Computed values

MACE-MPA-0+D3(BJ) (machine-learned potential) gives a neutral Sb monovacancy (V_Sb) in As1 In2 Sb1 (space group P3m1, #156) ((0001) biaxial strain ε = +1%, 36-atom cell, relative to the pure elements) a formation enthalpy of 1.87 eV.
rSCAN predicts that a free-standing 2D crystal of Ge4 S7 Se3 Sn1 (remark: doubtful: it includes the strain energy of another functional's geometry) has an alloy formation energy referenced to the corresponding Sn5S7Se3 and Ge5S7Se3 sheets of 11.20 meV/atom.
PBE+D3 predicts that neutral antisite Sb on the In sublattice (Sb_In) (next to 1 As, 1 P and 2 Sb) in As2 In4 P1 Sb1 (space group Pm, #6) (32-atom cell, chemical potentials of the pure elements) (remark: doubtful: it includes the strain energy of another functional's geometry) has a formation enthalpy of 1.45 eV.
SevenNet-0 (machine-learned potential) gives the (10-10) surface of L11 PtCu (space group R-3m, #166) (5.5 Å thick film) a surface energy per unit area of 1.80 J m⁻².
r²SCAN+rVV10 predicts that the (010) surface of Mg2HgZnO4 (space group Amm2) (4.0 Å film) (remark: doubtful: the cells may differ in a second way, such as a distortion that only some of them made, so their differences needn't come from the stated change) has a WF of 4.88 eV.
PBE gives a neutral Al monovacancy (V_Al) (next to 8 Al, 2 Nb and 2 Ta) in Al6 Nb1 Ta1 (space group P4/mmm, #123) (simulation box of 32 atoms) a DOS within ~0.4 eV of EF of 0.322 states/eV per atom.
PBE+D3(BJ) gives SnTaVS6 (space group P312) a formation energy per atom of -0.79 eV per atom.
PBE+D3(BJ) predicts that β-InSe has a volume of 29.5 Å3/atom.
PBEsol gives the (100) surface of Ga2 In1 N3 (space group Cmc21, #36) (14.9 Å thick film) a surface energy per unit area of 1.75 J m⁻².
r2SCAN predicts that a neutral Se monovacancy (V_Se) (site 2 of 3) in S1 Se3 Te1 Zn5 (space group Imm2, #44) (30-atom cell, chemical potentials of the pure elements) has a formation enthalpy of 4.03 eV.
Experiment gives MgCl2 (P-3m1) a = 3.641, c = 5.927 Å (diffraction). Experiment gives MgCl2 (R-3m) a density of 2.325 g/cm³ (298 K). PBE+D3(BJ) predicts that CdI2-type MgCl2 has an a-axis length of 3.616 Å, a c-axis lattice parameter of 5.848 Å, a D_calc of 2.388 g/cm3, an average distance from each atom to its closest neighbor of 2.500 Å and a mean spacing of neighbouring layers of 5.848 Å.
HSEsol predicts that the (100) surface of As1 Ga3 P1 Sb1 (space group Imm2, #44) (10.1 Å thick film) has a calculated bandgap of 1.06 eV.